We ran HSE on AlScY$_2$O$_6$ in P2$_1$/c, monoclinic and found that its computed smallest direct band-gap energy E$_g$,dir is 6.47 eV and its computed band gap with SOC is 6.30 eV.

We ran HSE on PbO in Pnma and found that its computed smallest direct band-gap energy E$_g$,dir is 2.81 eV, its computed band gap with SOC is 2.43 eV and its computed minimum direct band gap with spin-orbit coupling is 2.69 eV. Measurements on PbO (P4/nmm) find a smallest direct gap of 2.84 eV (300 K, optical absorption). Measurements on PbO (tetragonal alpha-PbO (litharge), P4/nmm) find a band gap of 1.8 eV (single crystal, reflectivity).

We ran HSE on CoSiB$_2$O$_6$ in R$\bar{3}$, rhombohedral and found that its computed smallest direct band-gap energy E$_g$,dir is 5.02 eV.

We ran HSE on FeZnGeO$_4$ in P4$_1$22, tetragonal and found that its computed smallest direct band-gap energy E$_g$,dir is 1.70 eV.